Calculations on SrCaIr3Rh [R-3m] (R-3m order with 75% unlike pairs) with PET-OMat-S (machine-learned potential) yield a bulk modulus of 142 GPa.
With HSE06 hybrid DFT, we obtain for monoclinic magnesium phosphide (Mg3P2) [C2/m, no. 12] a theoretical band gap of 2.04 eV. Measurements on Mg3P2 (Ia-3) find a band gap of 1.6 eV (approximate value).
Calculations on cubic RhNiAl2 [Fm-3m, no. 225] with DFT (PBEsol) (remark: without LO-TO splitting) yield a highest zone-center phonon of 336 cm-1.
Calculations on trigonal MgCdHg2Te4 [P3m1, no. 156] with MACE-MPA-0 (machine-learned potential) yield an elastic constant C44 of 10.64 GPa, a Poisson's ratio (Hill average) of 0.333, a longitudinal speed of sound in a polycrystal of 2.882 km/s, a transverse speed of sound in a polycrystal of 1.444 km/s and an elastic Debye temperature of 145.4 K.
Calculations on La2Mn2CSi2 [C2/m] with PET-OMat-S (machine-learned potential) yield a shear modulus (Hill average) of 45.16 GPa, a Young's modulus (Hill average) of 117.0 GPa, a Poisson's ratio (Hill average) of 0.295, a longitudinal speed of sound in a polycrystal of 5.111 km/s, a transverse speed of sound in a polycrystal of 2.756 km/s and an elastic Debye temperature of 348.3 K.
Calculations on cubic MgLa3O [Pm-3m, no. 221] with DFT (PBEsol) yield a density of states within about 0.2 eV of the Fermi level of 0.769 states/eV per atom.
Calculations on In4NP2As [P3m1] with DFT (PBEsol) yield a formation energy of -0.02 eV/atom.
Calculations on tetragonal Ca4PS2Cl [I4/mmm, no. 139] with DFT (PBEsol) yield a theoretical band gap of 1.32 eV.
Calculations on tetragonal Ir2CoAl3 [P4/mmm, no. 123] with DFT (PBEsol) yield a density of states within about 0.2 eV of the Fermi level of 0.263 states/eV per atom, a spin polarisation near the Fermi level of 4.69 %, a shear modulus (Hill average) of 130.6 GPa, a Young's modulus (Hill average) of 329.2 GPa, an elastic constant C11 of 382.2 GPa and an elastic constant C12 of 149.8 GPa.
Calculations on orthorhombic Mo2RhPt [Cmmm, no. 65] with MACE-MPA-0 (machine-learned potential) yield a shear modulus (Hill average) of 151.7 GPa, a Young's modulus (Hill average) of 386.7 GPa, a Poisson's ratio (Hill average) of 0.275, a longitudinal speed of sound in a polycrystal of 6.024 km/s, a transverse speed of sound in a polycrystal of 3.358 km/s and an elastic Debye temperature of 450.2 K.
Calculations on Ni [Fm-3m] with MEAM (force field) yield a shear modulus (Hill average) of 93.11 GPa, a Young's modulus (Hill average) of 239.8 GPa, an elastic constant C11 of 261.7 GPa, an elastic constant C12 of 151.1 GPa, an elastic constant C44 of 132.0 GPa and a Poisson's ratio (Hill average) of 0.287. Measurements on it find a shear modulus of 76 GPa (electroformed), a Young's modulus of 207 GPa, a C11 of 247 GPa (fcc, 300 K), a C12 of 154.9 GPa (single crystal, 300 K), a C44 of 124.7 GPa (fcc) and a Poisson's ratio of 0.31 (fcc, 298 K).
With PET-MAD-S 1.6 (machine-learned potential), we obtain for tetragonal TaPt6Sn [P4/mmm, no. 123] (fixed TaPt6Ga cell) a bulk modulus of 236 GPa.
With r2SCAN meta-GGA, we obtain for monoclinic Ga5Al3Sb6As2 [Cm, no. 8] a mean distance from the Sb site to its 4 nearest neighbours of 2.647 Å.
With TASK, we obtain for Fe2Si [P-3m1] a density of states within about 0.2 eV of the Fermi level of 0.723 states/eV per atom, a spin polarisation near the Fermi level of -43.39 % and a largest spin moment on one atom of 2.739 μB.
Calculations on Fe2NiSn3 [Cmmm] with DFT-LDA yield a density of states within about 0.2 eV of the Fermi level of 0.767 states/eV per atom, a spin polarisation near the Fermi level of -25.03 % and a largest spin moment on one atom of 1.142 μB.
With HSE06 hybrid DFT, we obtain for tetragonal Ru2PtNiN [P4/mmm, no. 123] (pressure: 10 GPa) a bulk modulus of 343 GPa.